compound, space group, theory, remark, volume [Å³ per atom], observed
K₂Rb₃AuO₂Te, Pmm2, PBEsol+D3(BJ), -, 30.0, -
Ba₄In₂O, I4₁/amd, DFT-PBEsol, -, 31.8, -
CaIn₂PbBr₆, R3, TPSS, -, 37.8, -
Na₂LaSbTeS₃, Pm, DFT-r2SCAN, -, 26.5, -
Sn₃TeSeS₂, P1̄, PET-OMat-S (machine-learned potential), -, 29.5, -
VCr₇, Cmmm, DFT-PBEsol, -, 11.3, -
BaPd₂GaSb, P4/nmm, DFT-r2SCAN, -, 22.9, -
AuNiBi₂, P3̄m1, DFT-PBEsol, -, 21.9, -
La₄Ti₂N₄TeS₃, Amm2, DFT-HSE06, -, 19.1, -
TiNbV, P4/nmm, r2SCAN+rVV10, -, 16.0, -
SrAgAl3Ga3, P4mm, DFT-r2SCAN, -, 20.3, -
FeCoPt, Imm2, SevenNet-0 (machine-learned potential), -, 12.9, -
AuSbTe, C2/m, DFT-r2SCAN, -, 28.3, -
PtTa₂S₂Se₄, C2/m, rev-vdW-DF2, -, 21.1, -
Ga₄AlBAs₄Sb₂, Cm, DFT-r2SCAN, -, 22.9, -
SrAuBi, P6̄m2, r2SCAN+D3(BJ)-ATM, -, 30.1, SrAuBi (P63/mmc): volume 28.80 Å³/atom (diffraction)
K2In3, I4/mmm, LDA+SOC, -, 32.7, -
ScAgSn, P6̄m2, SevenNet-0 (machine-learned potential), -, 21.6, "ScAgSn (P-62m): volume 20.94 Å³/atom (293 K, diffraction)"
Y2OsNiGe4, Pm, PET-OMat-S (machine-learned potential), -, 19.0, -
Co₆Pd, R3̄m, DFT-PBEsol, -, 11.1, -
Na₃MoO₃F₃, R3, PBEsol0, -, 13.0, volume 13.31 Å³/atom (diffraction)
Zn₂Sn₂As₃Sb, P1, SOGGA11, -, 26.9, -
Pb₂RuBiO₆, P2₁/c, DFT-HSE06, not the ground state, 14.5, -
Pb₄SnSe₂Te₃, Cm, DFT-PBEsol, -, 30.9, -
RbCaCl₃, P4/mbm, PET-MAD-S 1.6 (machine-learned potential), -, 30.3, -
CsRbK₂PdPtTe₄, P1, DFT-HSE06, -, 35.4, -
Co₃IrAl₂Ga₂, Pmmm, DFT-HSE06, doubtful, 12.5, -
KAg3ZrSe3S, R3m, DFT-PBEsol, -, 27.7, -
NiPt, C2/m, EAM (force field), -, 12.6, -
MgZn₃Se₂Te₂, Cmm2, PBEsol+D3, -, 26.1, -
Zr₃O, P6₃22, SevenNet-0 (machine-learned potential), -, 18.3, Zr3O (R-3c): volume 17.83 Å³/atom (diffraction)
Rh₇Al₃, C2/m, DFT-r2SCAN, -, 13.6, -